At the r2SCAN+rVV10 level, HfTiO$_4$ (space group P2$_1$2$_1$2, #18) shows an atomic volume of 11 Å3/atom.
At the HSE06 level, InAsO$_3$ (space group Pnma, #62) shows an atomic volume of 12 Å3/atom.
At the PBEsol level, NbCaN2 (space group R-3m, rhombohedral) shows an atomic volume of 12 Å3/atom.
According to HSE06, AgZn$_2$O(BO$_3$) (space group P2$_1$/c, #14) has an atomic volume of 13 Å3/atom.
At the r2SCAN level, gamma2-Mn$_5$Al$_8$ shows an atomic volume of 14 Å3/atom.
According to r2SCAN, Hf$_3$GeN (space group Cmcm, #63) has an atomic volume of 16 Å3/atom.
According to r2SCAN, TaSb$_3$O$_8$ (space group Pc, #7) has an atomic volume of 13 Å3/atom.
Experiment gives SrTi2O5 (Cmm2) a volume of 24.65 Å³/atom (diffraction). According to r2SCAN, SrTi$_2$O$_5$ (space group Cmcm, #63) has an atomic volume of 12 Å3/atom.